Relaxed structures from a DFT study of Ba on Si's site in ZrSiO4 (I41/amd)

They can include metastable forms and reference structures, such as a clean host or a free molecule. Learned potentials proposed many of the starting structures, and made any amorphous part.

A periodic cell (BaO64Si15Zr16, charge +3, atomic moments summing to 0.8 μB), relaxed in r2SCAN:
96
Lattice="6.6226 -6.6226 5.988 6.6226 6.6226 5.988 -6.6226 -6.6226 5.988" pbc="T T T"
O -1.231 -1.636 2.653
O 1.21 -1.56 2.691
Si -0.029 -1.621 3.736
Zr 3.477 1.614 3.777
O 1.433 1.378 3.853
O 3.385 -2.9 4.233
O 3.399 -0.459 4.193
O 0.002 -2.861 4.801
O -0.146 -0.456 4.86
Zr 0.004 -4.939 5.283
Si 3.335 -1.656 5.278
O 4.578 -5.13 5.69
O -2.136 -4.951 5.685
O 2.13 -4.949 5.71
O 4.549 1.655 5.681
O -4.641 -5.031 5.758
O 6.381 -3.17 5.784
O 2.035 1.643 5.846
O 2.084 -1.665 6.316
O 4.519 -1.546 6.391
Zr -0.03 -1.697 6.704
Zr 6.613 4.944 6.71
Si -3.339 -5.006 6.754
Si 3.363 -5.019 6.773
Zr 6.58 -1.272 6.844
Si 3.36 1.636 6.79
O 6.523 -6.172 6.95
O 0.018 -3.771 7.146
O 0.008 -6.2 7.16
O 6.599 0.632 7.201
O 6.64 2.967 7.201
O -3.296 -6.2 7.846
O -3.48 -3.79 7.846
O 3.523 -3.789 7.838
O 3.345 2.864 7.841
O 3.283 -6.219 7.851
O 3.404 0.422 7.858
Ba 7.014 -4.099 8.107
Zr 3.323 -8.286 8.24
Si 0.059 -4.986 8.216
Zr 3.278 -1.668 8.247
Zr -3.322 -8.292 8.273
Si 6.62 1.817 8.317
O 1.23 -8.184 8.614
O -1.231 -1.766 8.625
O 1.218 -1.755 8.618
O -1.218 -8.272 8.672
O 5.433 -1.681 8.661
O 7.814 -1.565 8.694
O -1.146 -4.974 9.296
O 1.25 -4.974 9.308
O 5.4 1.717 9.36
O 7.833 1.692 9.369
O 5.393 -5.27 9.479
Si 0.03 -8.191 9.669
Si -0.002 -1.779 9.666
Zr 3.325 1.641 9.739
Zr 3.279 -5.002 9.8
Si 6.604 -1.595 9.797
Zr 9.905 1.642 9.769
O 3.245 -9.525 10.178
O 3.276 -7.08 10.208
O 3.314 -2.895 10.168
O 9.929 -2.907 10.153
O 3.319 -0.455 10.171
O 9.937 -0.462 10.155
O 0.393 -9.635 10.472
O 6.602 -2.926 10.725
O -0.011 -0.562 10.71
O -0.032 -7.093 10.845
O 0.002 -2.936 10.795
O 6.58 -0.412 10.859
Zr -0.02 -11.817 10.992
Zr 0.024 -4.916 11.221
Si 3.31 -1.675 11.248
Si 9.924 -1.686 11.227
Si 3.242 -8.315 11.261
Zr 6.556 -5.023 11.358
O 2.048 -4.981 11.69
O 4.476 -4.932 11.731
O 2.008 -8.284 12.341
O 4.462 -8.344 12.336
O 4.525 -1.691 12.326
O 8.697 -1.695 12.284
O 11.153 -1.669 12.291
O 2.076 -1.64 12.307
Zr 6.618 -1.66 12.734
Si 3.255 -4.959 12.783
O 6.543 -6.24 13.16
O 6.619 -3.75 13.182
O 3.254 -6.193 13.833
O 3.235 -3.747 13.857
Zr 3.33 -8.263 14.24
Si 6.619 -5.005 14.192
O 7.869 -5.14 15.212
O 5.383 -4.996 15.249

A periodic cell (BaO64Si15Zr16, charge +3, atomic moments summing to 2.5 μB), relaxed in r2SCAN with forces of up to 0.12 eV/Å left:
96
Lattice="6.6226 -6.6226 5.988 6.6226 6.6226 5.988 -6.6226 -6.6226 5.988" pbc="T T T"
O -1.23 -1.636 2.652
O 1.211 -1.562 2.692
Si -0.029 -1.623 3.735
Zr 3.475 1.615 3.778
O 1.432 1.366 3.854
O 3.384 -2.899 4.232
O 3.403 -0.458 4.194
O 0.002 -2.862 4.8
O -0.148 -0.459 4.86
Zr 0.004 -4.94 5.284
Si 3.336 -1.656 5.278
O 4.581 -5.124 5.691
O -2.135 -4.951 5.687
O 2.131 -4.949 5.709
O 4.549 1.656 5.68
O -4.637 -5.033 5.752
O 6.402 -3.172 5.792
O 2.036 1.658 5.845
O 2.084 -1.663 6.314
O 4.521 -1.551 6.39
Zr -0.03 -1.699 6.704
Zr 6.612 4.945 6.709
Si -3.34 -5.006 6.754
Si 3.364 -5.018 6.772
Zr 6.581 -1.273 6.847
Si 3.36 1.638 6.79
O 6.537 -6.174 6.951
O 0.019 -3.771 7.147
O 0.009 -6.2 7.16
O 6.596 0.633 7.201
O 6.64 2.968 7.201
O -3.299 -6.199 7.846
O 3.283 -6.219 7.849
O -3.484 -3.789 7.845
O 3.519 -3.788 7.838
O 3.349 2.864 7.844
O 3.402 0.422 7.855
Ba 7.01 -4.096 8.111
Zr 3.322 -8.285 8.241
Si 0.059 -4.987 8.217
Zr 3.278 -1.667 8.246
Zr -3.323 -8.291 8.273
Si 6.619 1.817 8.317
O 1.229 -8.185 8.616
O -1.232 -1.768 8.625
O 1.217 -1.755 8.618
O -1.219 -8.268 8.67
O 5.432 -1.679 8.662
O 7.814 -1.564 8.695
O -1.147 -4.976 9.295
O 1.25 -4.977 9.309
O 5.4 1.715 9.362
O 7.833 1.69 9.369
O 5.392 -5.275 9.481
Si 0.028 -8.19 9.669
Si -0.003 -1.781 9.666
Zr 3.324 1.642 9.739
Zr 3.281 -5.001 9.799
Si 6.603 -1.596 9.797
Zr 9.906 1.644 9.768
O 3.244 -9.525 10.18
O 3.279 -7.079 10.206
O 3.313 -2.894 10.168
O 9.927 -2.906 10.151
O 3.319 -0.455 10.17
O 9.938 -0.461 10.156
O 0.38 -9.638 10.469
O 6.601 -2.928 10.723
O -0.013 -0.564 10.71
O -0.032 -7.094 10.847
O 0.002 -2.937 10.794
O 6.58 -0.414 10.861
Zr -0.02 -11.82 10.992
Zr 0.023 -4.917 11.221
Si 3.309 -1.674 11.247
Si 9.923 -1.686 11.227
Si 3.243 -8.313 11.261
Zr 6.555 -5.025 11.357
O 2.048 -4.981 11.69
O 4.475 -4.931 11.732
O 2.01 -8.278 12.341
O 4.463 -8.345 12.336
O 4.524 -1.69 12.326
O 8.696 -1.696 12.284
O 11.152 -1.67 12.291
O 2.075 -1.639 12.307
Zr 6.617 -1.661 12.737
Si 3.255 -4.958 12.783
O 6.546 -6.24 13.159
O 6.616 -3.751 13.184
O 3.253 -6.192 13.833
O 3.234 -3.746 13.856
Zr 3.329 -8.262 14.24
Si 6.618 -5.007 14.193
O 7.869 -5.14 15.212
O 5.381 -5.001 15.248

A periodic cell (BaO64Si15Zr16, charge -1, atomic moments summing to 0.9 μB), relaxed in r2SCAN with forces of up to 0.12 eV/Å left:
96
Lattice="6.6226 -6.6226 5.988 6.6226 6.6226 5.988 -6.6226 -6.6226 5.988" pbc="T T T"
O 1.224 -1.636 2.648
O -1.231 -1.615 2.7
Si 0.02 -1.661 3.728
Zr 3.171 1.634 3.767
O 3.32 -2.89 4.158
O 3.339 -0.457 4.182
O 0.013 -2.922 4.767
O 0.13 -0.543 4.903
Zr 0.004 -4.983 5.225
Si 3.341 -1.684 5.231
O -4.434 -5.103 5.543
O 2.095 -4.985 5.647
O -2.056 -4.994 5.682
O 4.559 -4.907 5.717
O 4.533 1.646 5.667
O 2.099 1.649 5.807
O 2.14 -1.707 6.324
O 4.567 -1.711 6.297
Zr 6.682 -1.541 6.568
Si -3.317 -4.998 6.719
Si 3.284 -4.997 6.733
O 7.23 -3.526 6.671
Zr 0.024 -1.714 6.707
Zr 6.634 5.094 6.68
Si 3.361 1.647 6.778
O 6.702 -6.217 6.873
O 0.009 -6.209 7.137
O 0.015 -3.785 7.129
O 6.624 0.471 7.142
O 6.607 2.905 7.163
O -3.359 -3.748 7.749
O -3.347 -6.202 7.798
O 3.301 -6.217 7.789
O 3.315 -3.793 7.839
O 3.388 0.406 7.819
O 3.39 2.863 7.844
Zr -3.334 -8.266 8.219
Zr 3.323 -8.294 8.217
Si -0.045 -4.995 8.217
Ba 5.977 -4.338 8.217
Zr 3.311 -1.665 8.218
Si 6.641 1.689 8.219
O 1.215 -8.262 8.579
O -1.238 -8.201 8.574
O -1.218 -1.743 8.591
O 1.239 -1.745 8.616
O 5.439 -1.675 8.596
O 7.864 -1.653 8.649
O -1.26 -4.964 9.273
O 1.172 -4.979 9.295
O 5.431 1.63 9.307
O 7.853 1.638 9.3
Si -0.017 -8.235 9.628
O 7.859 -5.052 9.561
Si -0.002 -1.716 9.657
Si 6.643 -1.642 9.704
Zr 3.359 1.622 9.727
Zr 9.948 1.65 9.744
O 5.169 -5.589 9.77
Zr 3.184 -5.037 9.871
O 3.17 -7.12 10.129
O 3.359 -2.922 10.139
O 9.944 -2.883 10.132
O 3.352 -0.495 10.111
O 3.308 -9.538 10.172
O 9.972 -0.441 10.165
O -0.076 -9.476 10.619
O -0.002 -0.455 10.629
O 0.011 -7.021 10.725
O 6.552 -2.915 10.721
O -0.003 -2.889 10.768
O 6.628 -0.451 10.788
Zr 0.093 -11.64 11.139
Si 3.324 -8.301 11.212
Zr -0.066 -4.914 11.212
Si 3.33 -1.695 11.204
Si 9.946 -1.677 11.212
Zr 6.662 -5.07 11.285
O 2.042 -4.988 11.7
O 4.496 -4.9 11.807
O 4.562 -8.281 12.251
O 2.143 -8.153 12.296
O 2.103 -1.697 12.253
O 4.534 -1.673 12.279
O 8.709 -1.702 12.259
O 11.151 -1.675 12.293
Zr 6.618 -1.68 12.681
Si 3.255 -4.961 12.797
O 6.623 -3.754 13.148
O 6.628 -6.236 13.181
O 3.282 -6.193 13.846
O 3.222 -3.74 13.852
Zr 3.317 -8.301 14.207
Si 6.625 -4.98 14.206
O 7.882 -4.982 15.231
O 5.399 -4.98 15.265

A periodic cell (BaO64Si15Zr16, charge -2), relaxed in r2SCAN with forces of up to 0.16 eV/Å left:
96
Lattice="6.6226 -6.6226 5.988 6.6226 6.6226 5.988 -6.6226 -6.6226 5.988" pbc="T T T"
O -1.207 -1.622 2.644
O 1.248 -1.611 2.735
Si -0.02 -1.652 3.744
O 1.476 0.945 3.942
Zr 3.379 1.562 3.964
O 3.541 -0.525 4.129
O 3.33 -2.927 4.213
O -0.011 -2.925 4.771
O -0.231 -0.56 4.925
Zr 0.007 -4.977 5.232
Si 3.3 -1.67 5.232
O 4.423 -5.149 5.545
O -2.078 -4.998 5.654
O 2.054 -4.982 5.697
O -4.535 -4.882 5.728
O 4.588 1.623 5.745
O 2.156 1.91 5.892
O 2.037 -1.626 6.239
O 4.444 -1.47 6.344
Zr 6.532 -1.614 6.541
O 5.987 -3.509 6.628
Si -3.259 -4.986 6.746
Si 3.323 -4.982 6.727
Zr -0.036 -1.703 6.722
Zr 6.62 5.116 6.688
O 6.57 -6.202 6.899
Si 3.392 1.714 6.854
O -0.013 -6.194 7.146
O -0.026 -3.773 7.146
O 6.631 0.462 7.142
O 6.644 2.907 7.176
O 3.354 -3.72 7.741
O -3.329 -6.208 7.796
O 3.364 -6.178 7.816
O -3.253 -3.77 7.83
O 3.31 0.464 7.878
O 3.48 2.915 7.921
Zr -3.306 -8.284 8.23
Zr 3.351 -8.241 8.231
Si 0.029 -4.985 8.239
Ba 7.383 -4.321 8.228
Zr 3.304 -1.652 8.226
Si 6.614 1.675 8.218
O -1.193 -8.258 8.566
O 1.262 -8.153 8.561
O -1.233 -1.707 8.632
O 1.22 -1.73 8.604
O 7.801 -1.672 8.6
O 5.364 -1.638 8.678
O -1.184 -4.979 9.319
O 1.26 -4.951 9.281
O 5.407 1.62 9.311
O 7.826 1.635 9.311
Si 0.041 -8.206 9.613
O 5.413 -4.999 9.552
Si 0.007 -1.691 9.678
Si 6.602 -1.635 9.707
Zr 9.895 1.622 9.732
Zr 3.487 -4.969 9.762
Zr 3.301 1.67 9.77
O 3.302 -2.868 10.139
O 9.894 -2.908 10.134
O 9.882 -0.488 10.113
O 3.324 -9.49 10.169
O 3.295 -7.064 10.181
O 3.265 -0.428 10.178
O 0.147 -9.457 10.574
O -0.013 -7.014 10.722
O 6.705 -2.899 10.735
O 0.014 -0.432 10.652
O 0.003 -2.875 10.779
O 6.634 -0.443 10.795
Zr -0.111 -11.57 11.178
Si 3.283 -8.285 11.238
Zr 0.07 -4.917 11.222
Si 3.3 -1.666 11.221
Si 9.922 -1.689 11.206
Zr 6.651 -5.084 11.282
O 2.102 -4.955 11.662
O 4.54 -4.982 11.79
O 2.057 -8.321 12.297
O 4.477 -8.314 12.339
O 2.102 -1.676 12.309
O 4.541 -1.68 12.261
O 8.727 -1.656 12.289
O 11.15 -1.683 12.254
Zr 6.642 -1.675 12.679
Si 3.282 -4.966 12.765
O 6.66 -6.219 13.193
O 6.62 -3.733 13.166
O 3.245 -6.203 13.814
O 3.26 -3.749 13.836
Zr 3.31 -8.282 14.213
Si 6.637 -4.961 14.221
O 5.374 -4.971 15.241
O 7.861 -4.951 15.28

A periodic cell (BaO168Si41Zr42, charge -2), relaxed in r2SCAN:
252
Lattice="-13.2452 0 5.988 -6.6226 -13.2452 0 3.3113 3.3113 14.9701" pbc="T T T"
O -4.543 -8.314 0.318
Si -3.321 -4.956 0.739
O -6.679 -12.806 0.927
O -9.934 -12.81 1.827
O -3.319 -6.18 1.808
O -3.324 -3.743 1.816
Ba -5.874 -10.896 2.239
Si -6.634 -4.949 2.232
Zr -3.293 -1.633 2.242
O -5.42 -8.243 2.629
O -7.862 -8.261 2.657
O -1.228 -1.658 2.656
O -5.398 -1.648 2.673
O -12.032 -11.577 3.327
O -7.847 -4.96 3.314
O -5.411 -4.97 3.302
O -7.835 -11.626 3.556
Si -6.639 -8.235 3.72
Zr -9.944 -4.968 3.743
Zr -3.316 -4.965 3.727
Si -6.615 -1.648 3.746
Zr -9.763 -11.599 3.776
O -9.935 -9.491 4.156
O -9.939 -7.052 4.173
O -3.322 -7.066 4.167
O -9.937 -2.869 4.167
O -3.314 -2.892 4.172
O -3.312 -0.458 4.182
O -13.257 -9.481 4.819
O -6.549 -9.499 4.756
O -13.24 -7.048 4.817
O -6.635 -7.044 4.811
O -6.62 -2.876 4.807
O -6.624 -0.436 4.822
O -0.205 -0.563 4.933
Zr -13.209 -11.584 5.215
Si -9.936 -8.283 5.23
Zr -6.632 -4.961 5.231
Si -9.945 -1.651 5.244
Si -3.321 -1.673 5.247
Zr -6.61 -11.7 5.283
Zr -13.249 -4.937 5.264
O -4.538 -4.974 5.647
O -15.31 -11.608 5.653
O -11.171 -11.579 5.694
O -17.77 -11.51 5.72
O -11.152 -4.967 5.662
O -8.717 -4.959 5.662
O -2.096 -4.973 5.654
O -8.722 -11.617 5.79
O -15.347 -8.266 6.302
O -11.151 -8.285 6.313
O -8.713 -8.294 6.301
O -4.528 -8.272 6.334
O -11.154 -1.651 6.319
O -8.718 -1.654 6.306
O -4.55 -1.661 6.31
O -2.131 -1.716 6.356
Si -16.494 -11.596 6.747
Zr -13.247 -8.275 6.729
Zr -6.62 -8.308 6.717
Si -9.937 -4.962 6.734
Si -3.319 -4.97 6.716
Zr -6.635 -1.65 6.735
Zr -13.261 -1.489 6.7
Si -9.973 -11.592 6.776
O -6.638 -6.201 7.147
O -6.63 -3.757 7.143
O -13.253 -10.364 7.175
O -6.664 -10.357 7.184
O -13.254 -6.197 7.162
O -13.246 -3.75 7.153
O -6.621 0.435 7.17
O 0.031 0.409 7.207
O -16.492 -10.367 7.825
O -9.967 -10.368 7.847
O -9.934 -6.19 7.797
O -3.311 -6.188 7.787
O -3.337 -3.754 7.793
O -9.939 -3.747 7.81
O -9.934 0.435 7.823
O -3.36 0.433 7.847
Si -13.239 -11.591 8.241
Si -6.613 -11.584 8.237
Zr -16.544 -8.263 8.226
Zr -9.936 -8.282 8.23
Si -13.254 -4.958 8.219
Si -6.64 -4.979 8.212
Zr -9.951 -1.645 8.244
Zr -3.326 -1.648 8.233
Zr -3.311 -8.267 8.254
O -7.837 -1.687 8.63
O -14.468 -8.278 8.659
O -12.028 -8.283 8.66
O -7.851 -8.273 8.651
O -5.406 -8.28 8.661
O -1.224 -1.67 8.663
O -12.015 -1.606 8.71
O -5.41 -1.648 8.655
O -14.428 -11.61 9.344
O -12.011 -11.586 9.311
O -14.475 -4.984 9.295
O -12.034 -4.996 9.296
O -7.854 -4.972 9.292
O -5.417 -4.978 9.276
O -1.213 1.642 9.31
O 1.237 1.688 9.297
Zr -9.927 -11.585 9.738
Si -13.248 -8.288 9.729
Si -6.633 -8.275 9.723
Zr -9.95 -4.979 9.72
Zr -3.316 -4.942 9.677
Si -13.272 -1.66 9.736
Si -6.635 -1.656 9.719
Si 0.004 -1.659 9.723
O -18.397 -12.279 9.911
Zr -16.509 -11.681 9.957
O -16.601 -9.507 10.15
O -9.947 -7.064 10.148
O -3.296 -7.033 10.148
O -3.336 -2.845 10.125
O -9.933 -9.496 10.168
O -9.957 -2.921 10.174
O -9.682 -0.519 10.193
O -3.31 -0.418 10.162
O -13.247 -9.508 10.803
O -6.643 -9.497 10.791
O -13.257 -7.072 10.8
O -6.645 -7.051 10.788
O -13.234 -2.927 10.768
O -6.636 -2.877 10.783
O -6.626 -0.445 10.806
O 0.004 -0.437 10.79
Si -16.573 -8.292 11.227
Si -9.951 -8.274 11.231
Si -3.311 -8.248 11.232
Zr -13.248 -4.98 11.206
Zr -6.632 -4.966 11.204
Si -3.316 -1.642 11.219
Zr -6.586 1.647 11.226
Zr 0.001 1.651 11.215
Si -9.899 -1.711 11.251
O -2.075 -4.808 11.525
O -11.163 -4.989 11.643
O -8.727 -4.987 11.648
O -4.534 -4.902 11.579
O 2.085 1.599 11.621
O -2.091 1.655 11.648
O -15.277 -11.618 11.742
O -4.521 1.666 11.658
O -17.725 -11.354 11.897
O -15.341 -8.3 12.289
O -11.174 -8.279 12.295
O -8.736 -8.261 12.303
O -4.566 -8.225 12.258
O -11.149 -1.626 12.284
O -4.537 -1.634 12.288
O -2.092 -1.642 12.284
O -8.71 -1.725 12.354
Si -3.277 -4.88 12.601
Zr -13.256 -8.287 12.725
Zr -6.657 -8.29 12.715
Si -9.948 -4.974 12.719
Zr -13.265 -1.688 12.725
Zr -6.624 -1.655 12.724
Zr 0 -1.659 12.717
Si -3.3 1.673 12.727
Si -16.478 -11.541 12.844
O -6.672 -10.401 13.1
O -13.236 -6.204 13.135
O -13.231 -3.767 13.129
O -6.695 -3.738 13.091
O -0.012 0.422 13.142
O -13.226 -10.372 13.16
O -6.607 -6.174 13.15
O -6.591 0.431 13.16
O -3.129 -6.126 13.559
O -3.334 -3.679 13.702
O -9.93 -10.353 13.794
O -9.959 -6.189 13.793
O -9.962 -3.753 13.79
O -3.308 0.454 13.795
O -16.383 -10.344 13.92
O -9.884 0.442 13.857
Zr -9.948 -8.267 14.233
Zr -3.425 -8.254 14.179
Si -13.239 -4.983 14.199
Si -6.682 -4.929 14.191
Zr -9.935 -1.659 14.236
Zr -3.319 -1.613 14.218
Si -6.598 1.652 14.23
Si -0.016 1.652 14.205
O -5.529 -8.449 14.526
O -14.466 -8.261 14.647
O -12.021 -1.674 14.644
O -5.411 -1.653 14.64
O -1.232 -1.643 14.64
O -12.035 -8.28 14.651
O -7.895 -8.261 14.671
O -7.842 -1.657 14.662
O -14.467 -4.973 15.245
O -5.488 -4.726 15.249
O -12.032 -4.974 15.286
O -7.892 -4.981 15.268
O -7.805 1.635 15.314
O -5.378 1.666 15.298
O -1.232 1.666 15.281
O 1.196 1.653 15.272
Zr -3.405 -4.919 15.502
O -3.968 -6.805 15.584
Si -13.252 -8.276 15.724
Si -6.632 -8.294 15.71
Zr -9.945 -4.973 15.722
Si -6.621 -1.655 15.727
Zr -3.3 1.682 15.732
Zr -9.911 1.656 15.753
O -9.946 -9.486 16.15
O -9.962 -7.05 16.15
O -9.935 -2.883 16.146
O -3.338 -2.824 16.102
O -16.574 -9.481 16.173
O -9.941 -0.454 16.151
O -3.318 -0.399 16.15
O -6.584 -7.04 16.737
O -13.253 -9.497 16.791
O -13.258 -7.05 16.785
O -13.23 -2.874 16.785
O -6.654 -2.859 16.815
O -6.599 -0.43 16.793
Si -9.932 -8.267 17.232
Zr -13.239 -4.961 17.193
Zr -6.619 -4.976 17.201
Si -9.938 -1.667 17.226
Zr -6.612 1.659 17.22
O -8.715 -4.963 17.638
O -11.154 -4.947 17.642
O -8.711 1.607 17.615
O -4.527 1.671 17.651
O -15.328 -8.281 18.272
O -11.173 -8.272 18.282
O -11.162 -1.667 18.29
O -8.717 -1.653 18.292
Zr -13.266 -8.268 18.729
Si -9.931 -4.952 18.713
Si -9.94 1.616 18.681
O -13.237 -6.173 19.11
O -13.274 -3.744 19.138
O -6.644 2.882 19.142
O -9.959 2.877 19.653
O -9.936 0.421 19.765
Si -13.261 -4.972 20.202
O -12.038 -1.66 20.626

A periodic cell (BaO168Si41Zr42), relaxed in r2SCAN:
252
Lattice="-13.2452 0 5.988 -6.6226 -13.2452 0 3.3113 3.3113 14.9701" pbc="T T T"
O -4.582 -8.235 0.327
Si -3.327 -4.957 0.751
O -6.611 -12.873 0.87
O -9.947 -12.81 1.832
O -3.342 -6.183 1.821
O -3.317 -3.739 1.822
Ba -6.589 -10.739 2.029
Si -6.623 -4.77 2.289
Zr -3.296 -1.633 2.252
O -7.814 -8.202 2.672
O -5.429 -8.184 2.667
O -5.397 -1.615 2.679
O -1.223 -1.638 2.671
O -12.026 -11.548 3.335
O -7.844 -4.883 3.333
O -5.401 -4.884 3.331
O -7.94 -11.767 3.592
Zr -3.301 -4.953 3.744
Zr -9.871 -11.613 3.84
Si -6.619 -8.185 3.797
Zr -9.945 -4.951 3.753
Si -6.614 -1.614 3.752
O -9.919 -9.475 4.165
O -3.319 -7.05 4.169
O -9.917 -7.047 4.18
O -9.928 -2.869 4.16
O -3.304 -2.885 4.178
O -3.355 -0.458 4.197
O -13.261 -9.496 4.826
O -6.611 -9.474 4.763
O -13.253 -7.075 4.826
O -6.617 -2.839 4.822
O -6.625 -0.407 4.832
O -6.627 -6.992 4.854
O -0.01 -0.516 4.893
Zr -6.631 -11.67 5.243
Si -9.931 -1.654 5.238
Zr -13.249 -11.578 5.254
Si -9.927 -8.271 5.252
Zr -13.25 -5.002 5.271
Zr -6.624 -4.912 5.277
Si -3.323 -1.673 5.258
O -17.813 -11.573 5.644
O -15.364 -11.559 5.681
O -11.189 -11.573 5.714
O -11.152 -4.978 5.67
O -4.53 -4.961 5.667
O -2.087 -4.969 5.664
O -8.714 -4.949 5.675
O -8.739 -11.56 5.807
O -15.374 -8.297 6.328
O -11.153 -8.275 6.317
O -8.71 -8.276 6.328
O -4.533 -8.274 6.319
O -11.154 -1.677 6.296
O -8.712 -1.653 6.31
O -4.542 -1.671 6.332
O -2.109 -1.67 6.336
Si -16.597 -11.595 6.741
Zr -13.244 -8.29 6.738
Si -9.935 -4.959 6.744
Si -3.307 -4.967 6.73
Zr -13.248 -1.61 6.71
Si -9.986 -11.572 6.801
Zr -6.623 -8.285 6.766
Zr -6.632 -1.632 6.754
O -13.26 -10.362 7.176
O -6.631 -10.348 7.172
O -13.257 -6.214 7.177
O -6.624 -6.177 7.181
O -13.249 -3.773 7.164
O -6.622 -3.738 7.174
O -6.638 0.446 7.176
O -0.015 0.416 7.193
O -16.729 -10.364 7.807
O -9.93 -6.182 7.813
O -3.308 -6.186 7.803
O -3.312 -3.751 7.808
O -9.937 -3.744 7.817
O -9.939 0.427 7.798
O -9.997 -10.351 7.87
O -3.369 0.444 7.859
Si -6.633 -11.581 8.225
Zr -16.528 -8.273 8.247
Zr -3.302 -8.288 8.221
Si -13.247 -4.977 8.236
Si -6.623 -4.96 8.248
Zr -9.95 -1.643 8.238
Zr -3.32 -1.64 8.239
Si -13.265 -11.582 8.252
Zr -9.933 -8.267 8.254
O -14.467 -8.287 8.664
O -12.027 -8.273 8.661
O -7.837 -8.262 8.674
O -5.397 -8.256 8.668
O -7.847 -1.663 8.662
O -1.227 -1.672 8.667
O -12.023 -1.643 8.664
O -5.411 -1.644 8.669
O -14.477 -11.571 9.315
O -12.039 -11.585 9.321
O -14.47 -4.988 9.305
O -12.026 -4.99 9.308
O -7.839 -4.956 9.322
O -5.401 -4.961 9.316
O -1.227 1.668 9.307
O 1.219 1.662 9.286
O -18.554 -11.801 9.58
Zr -9.946 -11.57 9.749
Si -13.241 -8.278 9.735
Si -6.615 -8.265 9.744
Zr -9.936 -4.961 9.729
Zr -3.302 -4.953 9.681
Si -13.247 -1.658 9.729
Si -6.632 -1.651 9.736
Si -0.001 -1.657 9.728
Zr -16.62 -11.624 9.82
O -16.577 -9.482 10.15
O -3.337 -2.856 10.139
O -9.921 -9.477 10.18
O -3.27 -7.05 10.159
O -9.924 -7.046 10.162
O -9.938 -2.897 10.171
O -9.882 -0.47 10.174
O -3.306 -0.416 10.17
O -13.239 -9.491 10.809
O -6.621 -9.491 10.806
O -13.249 -7.06 10.802
O -6.612 -7.048 10.823
O -13.248 -2.908 10.778
O -6.621 -2.87 10.811
O -6.629 -0.436 10.813
O -0.016 -0.439 10.801
Zr -13.254 -11.584 11.219
Si -16.561 -8.274 11.229
Si -9.922 -8.256 11.243
Si -3.297 -8.313 11.171
Zr -13.238 -4.968 11.221
Zr -6.623 -4.956 11.238
Si -9.926 -1.679 11.243
Si -3.315 -1.643 11.217
Zr -0.004 1.655 11.205
O -4.522 -4.92 11.646
O -2.064 -4.8 11.556
O -15.31 -11.6 11.684
O -11.143 -4.97 11.653
O -8.698 -4.974 11.667
O -4.532 1.691 11.655
O -2.088 1.687 11.652
O -17.763 -11.583 11.787
O -4.522 -8.313 12.242
O -15.337 -8.277 12.297
O -11.143 -8.253 12.31
O -8.701 -8.246 12.317
O -11.141 -1.668 12.32
O -8.708 -1.679 12.319
O -2.101 -1.657 12.301
O -4.525 -1.639 12.305
Si -3.256 -4.839 12.622
Zr -13.237 -8.278 12.721
Zr -6.62 -8.275 12.738
Si -9.926 -4.963 12.723
Zr -13.248 -1.669 12.729
Zr 0.01 -1.653 12.72
Zr -6.631 -1.643 12.729
Si -3.308 1.717 12.713
Si -9.889 1.649 12.769
O -13.224 -10.36 13.149
O -6.611 -10.377 13.129
O -13.229 -6.193 13.14
O -13.229 -3.756 13.139
O -0.016 0.431 13.143
O -6.543 -6.173 13.188
O -6.622 -3.735 13.153
O -6.6 0.439 13.157
O -2.86 -6.287 13.359
O -16.488 -10.37 13.822
O -9.923 -10.319 13.793
O -9.926 -6.176 13.802
O -9.922 -3.751 13.802
O -3.326 -3.753 13.812
O -9.873 0.423 13.834
O -3.306 0.493 13.779
Zr -3.296 -8.592 14.035
Zr -9.924 -8.242 14.236
Si -13.23 -4.974 14.208
Si -6.598 -4.938 14.243
Zr -9.931 -1.668 14.234
Zr -3.313 -1.52 14.184
Si -6.599 1.667 14.219
Si -0.001 1.655 14.213
O -5.391 -8.36 14.614
O -14.456 -8.28 14.645
O -12.015 -8.252 14.647
O -3.511 -6.441 14.649
O -1.243 -1.633 14.65
O -7.826 -8.24 14.672
O -12.022 -1.665 14.653
O -7.826 -1.668 14.654
O -5.383 -1.64 14.654
O -14.453 -4.974 15.267
O -12.016 -4.969 15.289
O -7.827 -4.985 15.308
O -5.402 -4.813 15.343
O 1.214 1.632 15.28
O -7.814 1.667 15.292
O -5.377 1.674 15.289
O -1.223 1.682 15.282
Si -13.235 -8.274 15.716
Si -6.583 -8.293 15.725
Zr -9.928 -4.965 15.712
Si -6.609 -1.648 15.726
Zr -9.924 1.624 15.694
Zr -3.296 1.751 15.726
Zr -3.323 -4.576 15.789
O -16.595 -9.521 16.093
O -9.925 -2.902 16.146
O -3.312 -2.651 16.141
O -9.93 -0.478 16.14
O -3.311 -0.296 16.148
O -9.93 -9.447 16.155
O -9.937 -7.029 16.157
O -13.195 -9.498 16.778
O -13.261 -7.054 16.792
O -6.439 -7.042 16.766
O -13.231 -2.874 16.792
O -6.611 -2.859 16.813
O -6.604 -0.425 16.789
Si -9.924 -8.239 17.242
Zr -13.218 -4.957 17.198
Zr -6.652 -4.954 17.236
Si -9.932 -1.688 17.222
Zr -6.605 1.664 17.205
O -11.15 -4.963 17.642
O -11.162 1.524 17.574
O -8.704 1.543 17.58
O -8.714 -4.97 17.653
O -4.524 1.702 17.653
O -15.298 -8.477 18.187
O -11.162 -8.257 18.297
O -11.158 -1.693 18.284
O -8.709 -1.691 18.287
Si -9.936 1.459 18.62
Zr -13.234 -8.275 18.707
Si -9.939 -4.974 18.72
O -13.261 -6.173 19.127
O -13.265 -3.742 19.145
O -6.631 2.88 19.136
O -9.961 2.704 19.618
O -9.931 0.32 19.752
Si -13.279 -4.964 20.215
O -12.046 -1.673 20.634
